Calculated properties

crystal  symmetry  system  method  result  experiment
ordered AlP₀.₅As₀.₅  F4̄3m, #216  -  MACE-MPA-0 (machine-learned potential)  Voigt–Reuss–Hill shear modulus 38.55 GPa; polycrystalline Young's modulus (Hill) 101.3 GPa; elastic stiffness constant C11 122.0 GPa; elastic stiffness constant C12 75.10 GPa; elastic stiffness constant C44 53.80 GPa  -
wurtzite magnesium oxide  -  using the ZnO cell parameters  r2SCAN  Voigt–Reuss–Hill shear modulus 54.50 GPa; polycrystalline Young's modulus (Hill) 142.8 GPa; elastic stiffness constant C11 207.9 GPa; elastic stiffness constant C12 100.2 GPa; elastic stiffness constant C13 83.67 GPa  unstrained MgO (cubic, Fm-3m): Young's modulus 320 GPa; unstrained MgO (rock salt, Fm-3m): shear modulus 130 GPa (293 K)
AlGaSc₂O₆  R3, #146  -  MACE-MPA-0 (machine-learned potential)  Voigt–Reuss–Hill shear modulus 84.43 GPa; polycrystalline Young's modulus (Hill) 220.1 GPa; elastic stiffness constant C11 322.0 GPa; elastic stiffness constant C12 149.7 GPa; elastic stiffness constant C13 110.4 GPa; elastic stiffness constant C33 300.7 GPa  -
zinc-blende SiGe  F-43m  -  PBEsol  Voigt–Reuss–Hill shear modulus 56.32 GPa; polycrystalline Young's modulus (Hill) 137.4 GPa; ΔE (vs. Cm phase) 9.08 meV atom⁻¹  -
cubic barium zirconate  -  at p = 4 GPa  r2SCAN  Voigt–Reuss–Hill shear modulus 106.4 GPa; polycrystalline Young's modulus (Hill) 266.8 GPa; elastic stiffness constant C12 94.62 GPa; elastic stiffness constant C44 93.50 GPa; Poisson's ratio from the Hill-averaged bulk and shear moduli 0.254  BaZrO3 (Pm-3m) at ambient pressure: Young's modulus 240.5 GPa (polycrystal, 96% dense, 298 K), Poisson's ratio 0.237 (polycrystal, 96% dense, 298 K); BaZrO3 (cubic perovskite, Pm-3m) at ambient pressure: shear modulus 103 GPa
rock-salt tin telluride  Fm3̄m, #225  -  SCAN  Voigt–Reuss–Hill shear modulus 28.62 GPa; polycrystalline Young's modulus (Hill) 70.37 GPa; elastic stiffness constant C11 125.8 GPa; elastic stiffness constant C12 2.10 GPa; elastic stiffness constant C44 16.09 GPa; Poisson's ratio from the Hill-averaged bulk and shear moduli 0.229  shear modulus 19.7 GPa (ultrasonic pulse echo), Young's modulus 51.2 GPa (ultrasonic pulse echo), C11 112.5 GPa (298 K), C12 7.5 GPa (298 K), C44 9.69 GPa (298 K), Poisson's ratio 0.267 (isotropic average of measured elastic constants)
Al₄TeSe₂S  P3m1, #156  -  SevenNet-l3i5+D3(BJ) (machine-learned potential)  Voigt–Reuss–Hill shear modulus 11.84 GPa; polycrystalline Young's modulus (Hill) 30.29 GPa; elastic stiffness constant C11 70.05 GPa; elastic stiffness constant C12 24.18 GPa; elastic stiffness constant C13 8.85 GPa; elastic stiffness constant C33 21.49 GPa  -
Sn₃P₄  P6₃/m, #176  -  LDA  Voigt–Reuss–Hill shear modulus 14.69 GPa; polycrystalline Young's modulus (Hill) 39.71 GPa; elastic stiffness constant C11 61.20 GPa; elastic stiffness constant C12 38.49 GPa; elastic stiffness constant C13 29.62 GPa; elastic stiffness constant C33 84.32 GPa  -